Calculated properties

WC run on HfPt₂Se₆ (#164), at 8 GPa finished: calculated band gap = 0.0 eV
DD-RSH-CAM run on Al₂SSeTe (#8) finished: calculated band gap = 2.6 eV
HSE run on Li2RaGeSe4 (I-42m), -1.6% biaxial strain in the (001) plane finished: calculated band gap = 2.4 eV
rVV10 run on Cu2MoBr6 (R-3), +1.2% biaxial strain in the (0001) plane finished: calculated band gap = 0.0 eV
MGGAC run on ordered Sc₀.₂₅In₀.₅Al₀.₂₅N (#166), at 4 GPa finished: calculated band gap = 2.5 eV
HSE run on CaLaLiS3 (C2/m), on the lattice of CaYLiS3 finished: calculated band gap = 2.1 eV
v2-sregTM run on RuSe₂ (ruthenium diselenide) (#58) finished: calculated band gap = 0.9 eV [experimental value: RuSe2 (Pa-3): band gap = 0.76 eV (single crystal, optical absorption)]
HSE run on ordered ZnSe₀.₂₅Te₀.₇₅ (#123) finished: calculated band gap = 0.0 eV
HSE run on Cu₇AgO₄ (#12) finished: calculated band gap = 1.8 eV
AM05 run on Pd₅Pb (#155) finished: calculated band gap = 0.0 eV
rVV10 run on Nb₄AlC₂As (#187) finished: calculated band gap = 0.0 eV
HSE run on Ga3P2Sb (I-4m2), +2.4% biaxial strain in the (001) plane finished: calculated band gap = 1.1 eV [experimental value: Ga3P2Sb (alloy, F-43m): band gap = 1.65 eV (film)]
LDA run on Pb₂SnSe₂Te (#164) (remark: doubtful: the gap is so narrow that the bands may be crossed or inverted) finished: calculated band gap = 0.1 eV
HISS run on MgBiO₃ (#148) finished: calculated band gap = 2.7 eV
HSE run on PtNiSi (#156), under uniaxial strain of +3.6% in the [11̄00] direction finished: calculated band gap = 0.0 eV [experimental value: unstrained PtNiSi (P-62m): band gap = 0 eV (metallic, no gap)]
HSE run on NaCaAt₃ (#194), at 1 GPa finished: calculated band gap = 2.4 eV
HSE run on TiPd₇ (#225), +1.5% isotropic strain within the (001) plane finished: calculated band gap = 0.0 eV
evGW0@r²SCAN run on SbBr₃ (antimony tribromide) (#2), at 1 GPa finished: calculated band gap = 3.2 eV
GLLB-SC run on wurtzite beryllium sulfide, -1% isotropic strain within the (0001) plane finished: calculated band gap = 5.5 eV [experimental value: unstrained BeS (F-43m): band gap = 5.5 eV]
HSE run on ZnSnSe₃ (#148) finished: calculated band gap = 1.1 eV
HSE run on CdCo₂P₂ (#139), +1.5% equibiaxial strain in (100), other strain components zero finished: calculated band gap = 0.0 eV
HSE run on Sn₄Si₃C (#156), +1.5% isotropic strain within the (0001) plane finished: calculated band gap = 0.0 eV
r²SCAN+SOC run on WRuN (#12) finished: calculated band gap = 0.0 eV
HSE run on MgCdZnSe3 (R3m), on the lattice of MgCdZnS3 finished: calculated band gap = 2.6 eV